Computed values

In the lab, undoped RbZn2BO3Br2 (R32) shows an optical gap of 5.79 eV (UV absorption edge). Se replacing Br (SeBr) in RbZn2BO3Br2 [R32, no. 155] (1 in 8) was studied in DD-RSH-CAM (remark: doubtful: the run may have ended in a false, metastable or unconverged electronic or spin state), where its computed largest E_g near the Fermi energy equals 4.214 eV and its computed HOMO-LUMO gap equals 0.000 eV.
Pb3S2Se [P4/mmm, no. 123] was studied in DD-r2SCANH, where its computed largest E_g near the Fermi energy equals 0.829 eV and its computed HOMO-LUMO gap equals 0.829 eV.
La4MnOSe6 [P63mc, no. 186] was studied in HSEsol, where its computed largest E_g near the Fermi energy equals 2.495 eV, its computed HOMO-LUMO gap equals 2.495 eV and its maximum site-projected spin moment equals 4.444 μ_B.
Within r2SCAN0, the barium ruthenium nitride Ba2RuN2 [I4/mmm, no. 139] is found to have a computed largest E_g near the Fermi energy of 1.109 eV and a computed HOMO-LUMO gap of 1.109 eV.
Sn replacing Pb (SnPb) in sodium gold lead telluride NaAuPbTe2 [P-1, no. 2] (1 in 6) was studied in r2SCAN, where its computed largest E_g near the Fermi energy equals 1.181 eV and its computed HOMO-LUMO gap equals 1.181 eV.
Experiment gives undoped Bi2Se3 (rhombohedral tetradymite, R-3m) a band gap of 0.22 eV (10 K, luminescence). Sb replacing Bi (SbBi) in paraguanajuatite (Bi2Se3) (1 in 14) was studied in optB88-vdW, where its computed largest E_g near the Fermi energy equals 0.338 eV and its computed HOMO-LUMO gap equals 0.338 eV.
Ru replacing Cu (RuCu) in stannite-type Cu2ZnSnS4 (1 in 8) was studied in HSE06, where its computed largest E_g near the Fermi energy equals 0.790 eV, its computed HOMO-LUMO gap equals 0.790 eV, its M_tot per cell equals 3 μ_B and its maximum site-projected spin moment equals 2.020 μ_B.
cubic double perovskite Ba2ZnReO6 was studied in optB88-vdW (remark: doubtful: the moment doesn't fit the electron count, so bands are partly filled on this k-mesh), where its computed largest E_g near the Fermi energy equals 1.959 eV and its computed HOMO-LUMO gap equals 0.000 eV.
Within HSEsol, a sheet of YFBr2 is found to have a computed largest E_g near the Fermi energy of 4.961 eV and a computed HOMO-LUMO gap of 4.961 eV.
Within PBEsol+D3, In3GaSe2S2 [P3m1, no. 156] is found to have a computed largest E_g near the Fermi energy of 0.517 eV and a computed HOMO-LUMO gap of 0.517 eV.
Ba2Ga4PSe7 [P2, no. 3] (far pair) was studied in PBEsol (remark: doubtful: the moment doesn't fit the electron count, so bands are partly filled on this k-mesh), where its computed largest E_g near the Fermi energy equals 1.074 eV and its computed HOMO-LUMO gap equals 0.000 eV.
Sn substituting for In (site 1 of 4) in In2SeS [P63mc] (1 in 24) was studied in HSE06+D3(BJ), where its computed largest E_g near the Fermi energy equals 0.868 eV and its computed HOMO-LUMO gap equals 0.000 eV.
Within HSE06, Ga replacing In (GaIn) (site 4 of 6) in In8P5As3 [Cm, no. 8] (6.25% Ga) is found to have a computed largest E_g near the Fermi energy of 0.969 eV and a computed HOMO-LUMO gap of 0.969 eV.
the sodium lanthanum bismuth telluride Na2LaBiTe4 [P2/m, no. 10] was studied in DD-r2SCANH, where its computed largest E_g near the Fermi energy equals 2.084 eV and its computed HOMO-LUMO gap equals 2.084 eV.
Within vdW-DF2, Cd5S2Se3 [C2, no. 5] is found to have a computed largest E_g near the Fermi energy of 0.497 eV and a computed HOMO-LUMO gap of 0.497 eV.
Within HSE06, Hg replacing Na (HgNa) in cesium sodium lithium arsenide Cs2NaLi3As2 [Pm, no. 6] (1 in 4) is found to have a computed largest E_g near the Fermi energy of 0.422 eV, a computed HOMO-LUMO gap of 0.184 eV, a M_tot per cell of 1 μ_B and a maximum site-projected spin moment of 0.135 μ_B.
Neutral Li in an interstitial position (Li_i) in W2SSe3 [Imm2, no. 44] (24-atom cell) was studied in OFR2 (remark: doubtful: the cells may differ in a second way, such as a distortion that only some of them made, so their differences needn't come from the stated change), where its computed largest E_g near the Fermi energy equals 0.883 eV.
Within WC, the indium gallium phosphide InGa6P7 [P1, no. 1] is found to have a computed largest E_g near the Fermi energy of 1.523 eV and a computed HOMO-LUMO gap of 1.523 eV.
Y replacing Sr (YSr) in cubic double perovskite Sr2AlTaO6 (25% Y) was studied in HSE06, where its computed largest E_g near the Fermi energy equals 5.404 eV and its computed HOMO-LUMO gap equals 0.000 eV.
Within r2SCAN, Be substituting for Mg in MgC2 [P42/mnm] (6.25% Be) (remark: doubtful: the cell's symmetry or starting geometry may have kept it from a lower structure) is found to have a computed largest E_g near the Fermi energy of 2.883 eV and a computed HOMO-LUMO gap of 2.883 eV.
Mg16PSe15 [Imm2, no. 44] was studied in revPBE0 (remark: doubtful), where its computed largest E_g near the Fermi energy equals 2.336 eV.
Within HISS, Ca replacing Mg (CaMg) (site 2 of 3) in magnesium zinc oxide Mg5Zn3O8 [P2/m, no. 10] (1 in 10) is found to have a computed largest E_g near the Fermi energy of 5.756 eV and a computed HOMO-LUMO gap of 5.756 eV.
the potassium barium uranium oxide K4BaU3O12 [Im-3m, no. 229] was studied in PBEsol, where its computed largest E_g near the Fermi energy equals 1.999 eV and its computed HOMO-LUMO gap equals 1.999 eV.
Pt replacing Zn (PtZn) in ZnAl2O4 spinel [Fd-3m, no. 227] (1 in 4) was studied in HSE06, where its computed largest E_g near the Fermi energy equals 1.878 eV, its computed HOMO-LUMO gap equals 1.878 eV and its M_tot per cell equals 2 μ_B.